Compound & Symmetry & Case & Theory & Remark & Result & experiment \\
\hline
Pt3Si & C2/m & (010) surface, 3.9 Å film & DFT (PBEsol) & - & vacuum work function 5.24 eV & - \\
Ca4ZnAl & P4/mmm & (110) surface, 5.2 Å film & HSE06 hybrid DFT & doubtful & mean density of states in a window of roughly ±0.2 eV centred on E_F 0.662 states/eV per atom & - \\
ordered YSc1.5In0.5N3 & C2, #5 & neutral Sc monovacancy (V_Sc) (site 2 of 3), 36-atom cell & DFT (PBEsol) & doubtful: the moment doesn't fit the electron count, so bands are partly filled on this k-mesh & calculated maximum gap around the Fermi energy 0.883 eV; calculated E_LUMO − E_HOMO 0.000 eV & - \\
Co7Ir5 & Pmm2, #25 & neutral Co monovacancy (V_Co) (site 4 of 7), 48-atom cell, Ir-rich & SevenNet-l3i5 (machine-learned potential) & - & formation energy E_f 1.50 eV & - \\
ZnGaInO4 & R3m, #160 & Ta-for-Ga substitution (Ta_Ga), 1 in 4 & HSE06 hybrid DFT & - & calculated maximum gap around the Fermi energy 2.608 eV; calculated E_LUMO − E_HOMO 0.000 eV & undoped ZnGaInO4 (R-3m): band gap 3.27 eV (powder, optical gap) \\
CV2 & P-3m1 & Sb substituting for V, 1 in 18 & MN15-L & - & mean density of states in a window of roughly ±0.4 eV centred on E_F 0.445 states/eV per atom & - \\
ordered CaBiO2I0.25Br0.5Cl0.25 & P1, #1 & - & DFT (PBEsol) & doubtful & directional harmonic mean hole mass ⟨1/m_h*⟩⁻¹ 2.307 m_e & - \\
Co8Ti & I4/mmm, #139 & - & SOGGA & - & magnetization M 1.16 μB per atom & - \\
PtRu6 & C2/m, #12 & - & vdW-DF & doubtful: it includes the strain energy of another functional's geometry & formation energy from the elements 0.14 eV atom⁻¹ & - \\
Ga2Pt2Rh & P-3m1, #164 & - & DFT (PBEsol) & - & volume per atom 15.2 A^3/atom & - \\
Al5Pd4Co(101) surface & P4/mmm, #123 & 11.6 Å film & DFT (PBEsol) & - & vacuum work function 4.30 eV & - \\
NiAlMoW5 & Pmm2, #25 & - & EAM (force field) & - & VRH shear modulus G 114.0 GPa; VRH Young's modulus 300.2 GPa; highest Γ-point phonon frequency of the simulation cell 326.1 1/cm; enthalpy of mixing ΔH_mix from the P-4m2 end members W5MoAl2 and W5MoNi2 7.023 meV atom⁻¹; polycrystalline Poisson's ratio ν (Hill average) 0.317; polycrystalline longitudinal sound velocity 5.477 km/s & - \\
Sr3Zn3Ga & P-1 & Hg substituting for Zn (next to 2 Zn), 1 in 12 & r2SCAN meta-GGA & - & unit cell dimension a 4.649 Å; unit cell dimension b 6.106 Å; unit-cell parameter c 15.13 Å; average distance from the impurity site to the 2 nearest atoms 2.818 Å; relative change in volume per atom 0.742 % & - \\
CrSi2 & Fddd & (010) surface, 9.5 Å film & DFT (PBEsol) & - & magnetization M 0.26 μB per atom & - \\
Zr6HfMg & P4/mmm, #123 & Ti-for-Zr substitution (Ti_Zr) (next to 4 Hf and 8 Zr), 1 in 24 & HSE06 hybrid DFT & - & mean density of states in a window of roughly ±0.4 eV centred on E_F 0.946 states/eV per atom & - \\
Al8CuPt2Ir & C222, #21 & neutral Pt monovacancy (V_Pt) (next to 8 Al and 2 Cu), 36-atom cell, from the pure elements & DFT (PBEsol) & - & formation energy E_f 2.79 eV & - \\
orthorhombic PdSe2 & - & Re-for-Pd substitution (Re_Pd), 1 in 8 & HSE06 hybrid DFT & doubtful: it includes the strain energy of another functional's geometry & substitution energy E_sub 0.22 eV & - \\
chalcopyrite MgSiAs2 & - & Ga-for-Mg substitution (Ga_Mg), 1 in 16 & MACE-MPA-0+D3(BJ) (machine-learned potential) & - & substitution energy E_sub 0.48 eV & - \\
rocksalt CdSe & - & Br-for-Se substitution (Br_Se), 1 in 16 & BEEF-vdW & - & substitution energy E_sub -0.95 eV & - \\
Sc2As & P4/nmm, #129 & - & MS-B86bl & - & optical reflectance for 589 nm light 38.66 %; real refractive index (589 nm) 2.912; extinction coefficient k at 589 nm 1.920; real refractive index (193 nm) 1.529; extinction coefficient k at 193 nm 2.127 & - \\
Na2RbH3(100) surface & Immm, #71 & 7.6 Å film & SOGGA & doubtful: it includes the strain energy of another functional's geometry & surface energy 0.31 J/m^2 & - \\
IrTa & Pmma, #51 & As-for-Ir substitution (As_Ir) (site 1 of 2), 1 in 12 & DFT (PBEsol) & - & mean density of states in a window of roughly ±0.4 eV centred on E_F 0.718 states/eV per atom & - \\
ordered GaSe0.5S0.5 & P-3m1, #164 & two-dimensional structure, 3 layers & rVV10 & doubtful & ionization energy 5.54 eV & - \\
rutile-type IrO2(100) surface & - & 6.7 Å film & DFT-LDA & doubtful: it includes the strain energy of another functional's geometry & surface energy 2.72 J/m^2 & - \\